DFT results

Co8Fe2MnNi (space group Cmm2) was studied in DFT (r2SCAN), where its DOS within ~0.4 eV of E_F equals 0.809 states/eV per atom, its near-E_F spin polarization equals -65.50 % and its maximum site-projected spin moment equals 3.530 Bohr magnetons. Within optB88-vdW, the Bi_Ta defect in Pt3S2Se8Ta2 (space group P-1) (sublattice concentration 1/4) is found to have a DOS within ~0.4 eV of E_F of 0.227 states/eV per atom. A neutral O interstitial in Pt3Ag (space group C2/m) (36-atom cell) was studied in hybrid DFT (HSE06), where its DOS within ~0.4 eV of E_F equals 0.667 states/eV per atom. Within DFT (LDA), the Mo_Bi defect (site 2 of 3) in Bi2Sc3Se (space group C2/m) (sublattice concentration 1/12) is found to have a DOS within ~0.4 eV of E_F of 0.374 states/eV per atom. The neutral V_Cu defect (site 4 of 4) in AuCu7Sn8 (space group P-3m1) (48 atoms per supercell) was studied in DFT (PBEsol), where its DOS within ~0.4 eV of E_F equals 0.343 states/eV per atom. Within hybrid DFT (HSE06), the neutral V_Pt defect (site 2 of 4) in InPt9Zn2 (space group P4/mmm) (24 atoms per supercell) is found to have a DOS within ~0.4 eV of E_F of 0.578 states/eV per atom. Al7Ba2Zn (space group P-4m2) was studied in r2SCAN+D3(BJ)+SOC, where its DOS within ~0.4 eV of E_F equals 0.275 states/eV per atom. Within MS-B86bl, the neutral V_Ta defect (site 4 of 5) in C6Hf2MoTa5 (space group P1) (28 atoms per supercell) is found to have a DOS within ~0.4 eV of E_F of 0.327 states/eV per atom. Ag3Au12Pd (space group P4/mmm) was studied in TASK, where its DOS within ~0.4 eV of E_F equals 0.274 states/eV per atom. Within r2SCAN+rVV10, RuSc5 (space group P-1) is found to have a DOS within ~0.4 eV of E_F of 1.086 states/eV per atom. As2Cr2Sr (space group I4/mmm) was studied in DFT (r2SCAN) (remark: not the ground state), where its DOS within ~0.4 eV of E_F equals 0.569 states/eV per atom, its near-E_F spin polarization equals -12.04 % and its maximum site-projected spin moment equals 2.863 Bohr magnetons. In the lab, it shows an ordered moment of 1.9 μB (for Cr, give or take 0.1, at 12 K, by neutron diffraction, on a polycrystal). I substituting for Se (site 1 of 4) in TaSe2 (space group P-6m2) (1 in 24) was studied in r2SCAN+D3(BJ), where its DOS within ~0.4 eV of E_F equals 0.615 states/eV per atom.